Simulation summary

compound & symmetry & case & theory & average volume per atom [Å^3/atom] & experimental value \\
\hline
MoWN$_{2}$ & Imm2 & uniaxial [010] strain of -0.5% & PBEsol & 9.9 & - \\
TiBaO$_{2}$S & P4/mmm & external pressure of 5 GPa & PBE+U & 16.1 & - \\
MgGeN$_{2}$ & R3m & +0.8% equibiaxial strain in (0001) & r²SCAN & 12.1 & - \\
GaInLu$_{2}$Se$_{6}$ & P$\bar{6}$m2 & - & MACE-MPA-0+D3(BJ) (machine-learned potential) & 26.3 & - \\
AuC6 & P6/mmm & at 6 GPa & PBE & 11.4 & - \\
Al$_{3}$P$_{2}$As & P3m1 & -0.8% equibiaxial strain in (0001) & PBEsol & 21.0 & - \\
LiAgCSe3 & Cc & - & revPBE & 23.3 & - \\
NbTa$_{2}$HfC$_{4}$ & Cmmm & - & PET-OMat-S (machine-learned potential) & 11.6 & - \\
Ta$_{3}$CB$_{2}$ & Amm2 & - & r²SCAN & 12.0 & - \\
Sn$_{2}$InAg & P$\bar{6}$m2 & uniaxial [11$\bar{2}$0] strain of -3% & TPSS & 26.0 & - \\
AlInN$_{2}$ & P3m1 & - & PBEsol & 12.9 & - \\
Nb$_{4}$C$_{2}$PS & P$\bar{6}$m2 & -2.4% equibiaxial strain in (0001) & SevenNet-l3i5 (machine-learned potential) & 13.6 & - \\
CdPb$_{2}$Te$_{3}$ & P$\bar{3}$m1 & - & PBE & 33.1 & - \\
InSbNP & P3m1 & +2% equibiaxial strain in (0001) & PBE+D3(BJ) & 23.1 & - \\
TiWO5 & Amm2 & - & SevenNet-0 (machine-learned potential) & 13.4 & - \\
HfTiO4 & Cm & +2% biaxial strain in the (010) plane & r²SCAN & 13.5 & - \\
Ba2AlTaO6 & P4/mmm & - & PBEsol & 12.7 & - \\
ZrHfAs$_{4}$ & Pmn2$_{1}$ & -3% equibiaxial strain in (100) & MACE-MPA-0 (machine-learned potential) & 18.3 & - \\
SrAl2ZrO6 & P4/mmm & at 4 GPa & r²SCAN & 9.8 & - \\
PdRbCsBr$_{5}$Cl & Imm2 & - & SevenNet-0 (machine-learned potential) & 35.0 & - \\
MnTe & P6$_{3}$/mmc & +1.5% equibiaxial strain in (11$\bar{2}$0) & MACE-MPA-0 (machine-learned potential) & 24.3 & unstrained MnTe (P63/mmc): volume = 24.89 Å³/atom (diffraction) \\
ZrHf$_{2}$Se$_{6}$ & P$\bar{3}$m1 & - & PBE & 23.6 & - \\
TiZr$_{2}$HfSe$_{8}$ & R3m & - & MACE-MPA-0 (machine-learned potential) & 21.6 & - \\
AgTa & P4/nmm & - & optB88-vdW & 18.1 & - \\
NbLaBa$_{2}$O$_{6}$ & C2/m & - & PET-OMAD-S (machine-learned potential) & 16.1 & volume = 15.61 Å³/atom (300 K, diffraction) \\
Ni$_{3}$PdGe$_{2}$Si$_{2}$ & Pm & +1.5% equibiaxial strain in (010) & MACE-MPA-0 (machine-learned potential) & 13.6 & - \\
InAl3N4 & P3m1 & at 5 GPa & PET-OMat-S (machine-learned potential) & 11.6 & - \\
fluorite-type CoSi2 & Fm-3m & - & PW91 & 12.8 & volume = 12.87 Å³/atom (diffraction) \\
ZrHfN$_{2}$ & P4/mmm & - & PET-MAD-S 1.6 (machine-learned potential) & 11.9 & - \\
Fe13Co3 & P4/mmm & -1.5% biaxial strain in the (001) plane & SevenNet-0 (machine-learned potential) & 11.7 & - \\
Pt$_{2}$P & Fm$\bar{3}$m & - & PBEsol & 15.4 & - \\
cubic SrHfO3 & Pm-3m & - & r²SCAN & 13.8 & - \\